DFT results

CoNi2 (I4/mmm), ε_biax = +1% in the (001) plane, all other strains zero | EAM (force field) (remark: without LO-TO splitting) | highest phonon wavenumber at q = 0 (without LO–TO splitting) 258 cm-1
AlB2 (P6/mmm) | SG4 (remark: without LO-TO splitting) | highest phonon wavenumber at q = 0 (without LO–TO splitting) 993 cm-1 [lab value: highest zone-centre phonon = 980 cm⁻¹ (hexagonal AlB2-type, Raman scattering)]
PtRuNi2Si2 (P4mm) | r²SCAN | volume per atom 12 A^3/atom
Ca2BN2Cl (R-3m) | r²SCAN (remark: without LO-TO splitting) | highest phonon wavenumber at q = 0 (without LO–TO splitting) 1782 cm-1
Na2BaSiTe4 (I-42m), at the lattice parameters of Na2BaSiSe4 | r²SCAN (remark: without LO-TO splitting) | highest phonon wavenumber at q = 0 (without LO–TO splitting) 396 cm-1
SeOF2 (P21/m) | rVV10 | volume per atom 16 A^3/atom [lab value: SeOF2 (Pca21): volume = 16.44 Å³/atom (diffraction)]
CaCu2Sn (R-3m) | r²SCAN | mean density of states in a window of roughly ±0.2 eV centred on E_F 0.242 states/eV per atom | orientationally averaged unscreened plasma frequency 4.642 eV | ab-plane unscreened plasma frequency 5.305 eV | intraband plasma frequency ω_p (E ∥ c) 2.891 eV | direction-averaged ρλ 20.01 10⁻¹⁶ Ω m² | in-plane ρ_0 × λ (⊥ c) 16.10 10⁻¹⁶ Ω m²
BaAl2Se2Te2 (Cccm), uniaxial ε_[100] = +2%, ε_⊥ = 0 | GGA-PBEsol (remark: without LO-TO splitting) | highest phonon wavenumber at q = 0 (without LO–TO splitting) 385 cm-1